DFT results

At the PET-OMat-S (machine-learned potential) level, Cd2MgS4Zn (Pmmm, orthorhombic) (at 3 GPa) shows a volume per atom of 18.5 Å³/atom.
According to SevenNet-0 (machine-learned potential), CoPt6Si (P4/mmm, tetragonal) has a formation energy of -0.22 eV atom⁻¹.
At the Stillinger-Weber (force field) level, Cd3Hg2Te5 (R3m, rhombohedral) (remark: without LO-TO splitting) shows a highest phonon wavenumber at q = 0 (without LO–TO splitting) of 201 cm⁻¹.
At the DFT-PBE level, GeS6SiSn (Cc, monoclinic) (at 2 GPa) shows a unit cell dimension a of 12.72 Å, a lattice parameter b of 12.64 Å, a lattice parameter c of 5.843 Å, a density of 3.226 g cm⁻³, a mean NN distance of 2.204 Å and a shortest bond length from Si to its first coordination sphere of 2.127 Å.
At the DFT-PBEsol level, GeSiO4 (P-6m2) (remark: doubtful) shows a hole effective mass (harmonic mean over directions) of 1.813 m_0.
At the SCAN level, AlIn3P4 (Pmmm, orthorhombic) shows an electronic DOS in a window of about ±0.2 eV centered on the Fermi energy of 0.309 states/eV per atom.
According to DFT-PBEsol, layered LiMoO2 (R-3m, rhombohedral) has an electronic DOS in a window of about ±0.2 eV centered on the Fermi energy of 0.242 states/eV per atom and a mean Fermi speed of 6.627 10⁵ m/s.
At the DFT-r2SCAN level, Cs2NbO6Ta (P4/mmm, tetragonal) (remark: doubtful: it includes the strain energy of another functional's geometry) shows a formation energy of -2.54 eV atom⁻¹.
When NaO2Sc (R-3m) is measured, the volume is 11.77 Å³/atom (diffraction). According to vdW-DF, NaO2Sc (I4_1/amd, tetragonal) has a volume per atom of 12.0 Å³/atom.
At the DFT-PBEsol level, GaIn3P3Sb (Pmm2, orthorhombic) (+2.25% [001]/[100] shear strain) shows a calculated energy gap of 0.00 eV.
According to DFT (LDA), O5RuW (Amm2, orthorhombic) (remark: doubtful: it includes the strain energy of another functional's geometry) has a formation energy of -1.91 eV atom⁻¹.
At the PBE+D3 level, MgZnBr4 (Cmmm) (remark: doubtful; without LO-TO splitting) shows a highest phonon wavenumber at q = 0 (without LO–TO splitting) of 379 cm⁻¹.
At the PET-OMAD-S (machine-learned potential) level, BGaN3Sb (P3m1, trigonal) shows a formation energy of 0.05 eV atom⁻¹.
According to DFT-PBE, GaIn3Pt2 (P-4m2, tetragonal) (at 4.5 GPa) has an electronic DOS in a window of about ±0.2 eV centered on the Fermi energy of 0.389 states/eV per atom.
At the DFT-r2SCAN level, cubic PbHfO3 (Pm-3m) (remark: doubtful) shows a hole effective mass (harmonic mean over directions) of 0.503 m_0.
At the PET-OMat-S (machine-learned potential) level, As2Ga2P3Sb3 (R3m, rhombohedral) shows a formation energy of 0.03 eV atom⁻¹.
At the DFT-PBE level, Ni2ReSn (Fm-3m, cubic) shows a magnetic moment per atom of 0.39 μB/atom.
According to DFT-PBE, AlGaIn2P4 (Cm, monoclinic) (constrained to the In2GaAlAs4 lattice) has a CBM effective mass of 0.04 m_0.
At the r2SCAN0 level, Bi2CaMg2 (P-3m1, trigonal) (+1% uniaxial strain parallel to [1-100]) shows a calculated energy gap of 1.93 eV.
According to PW91, rutile-type CoF2 (under biaxial strain of +1.6% in the (001) plane) has a wavenumber of the lowest-lying optical phonon at the Brillouin zone centre (negative if imaginary) of 96.04 cm⁻¹.
At the PET-OMat-S (machine-learned potential) level, Ni4SiGe3 (Pm) (+2.4% shear strain between [001] and [010]) shows an E_strain of 1.708 meV/atom and a shear stress τ of 1.726 GPa.
At the PBE0@PBE level, Sn5MgO6 (P4mm) (+1.6% biaxial strain in the (001) plane) shows a calculated energy gap of 1.81 eV.
According to DFT-PBEsol, BaTiGa4 (P6/mmm) (remark: doubtful) has a spin polarization near the Fermi level of 32.57 %.
According to rev-vdW-DF2, Hf2SSe2Te (P3m1, trigonal) (constrained to the Mo2SSe2Te lattice) has an electronic DOS in a window of about ±0.2 eV centered on the Fermi energy of 0.621 states/eV per atom.